Computed values

NbZrO4 (space group P4/mmm) by PET-OMat-S (machine-learned potential) → cell volume per atom 10.9 Å3/atom
VTaC2 (space group P-6), +2.4% biaxial strain in the (11-20) plane by r2SCAN (remark: doubtful: the average over energy may be far from the value at the Fermi level itself, and can even change the other way) → density of electronic states g(E) within roughly 0.4 eV on either side of the Fermi level 0.433 states/eV per atom
alpha-cristobalite silica by PET-MAD-S 1.6 (machine-learned potential) → elastic stiffness c44 71.47 GPa [experimental value: C44 67.2 GPa (Brillouin scattering)]
SnGe7 (space group P-43m) by PBE → Poisson's ratio ν_H in the Hill approximation 0.213, empirically estimated Vickers hardness 5.823 GPa, longitudinal wave speed c_L in a polycrystal 4.547 km s⁻¹, isotropic aggregate V_S 2.745 km s⁻¹, Debye temperature (elastic) 307.2 K
MgTe3 (space group P-421m) by PBE → direction-averaged hole mass m_h (harmonic mean) 0.358 m_0, Voigt–Reuss–Hill shear modulus 8.10 GPa, VRH Young's modulus 20.70 GPa, elastic stiffness c11 57.60 GPa, elastic stiffness c12 27.06 GPa
Pt4MgLi (space group P-6), (0001) in-plane biaxial strain of +3.6% by MACE-MPA-0 (machine-learned potential) → cell volume per atom 15.8 Å3/atom
SnSi4Ge5 (space group I-4), +1% strain along the [001] axis, no transverse cell relaxation by GFN1-xTB (tight binding) → direction-averaged hole mass m_h (harmonic mean) 0.162 m_0, strain energy 0.822 meV atom⁻¹, longitudinal stress in uniaxial tension (+) or compression (−) 1.100 GPa
CdI2-type iron(II) bromide, [11-20] axis strained uniaxially by -1% by r2SCAN+rVV10 → magnetic moment 1.33 μB/atom [experimental value: unstrained FeBr2 (P-3m1): saturation moment per atom 1.416 μB (in a saturating field, 4.2 K, magnetization above the metamagnetic transition at 3.15 T)]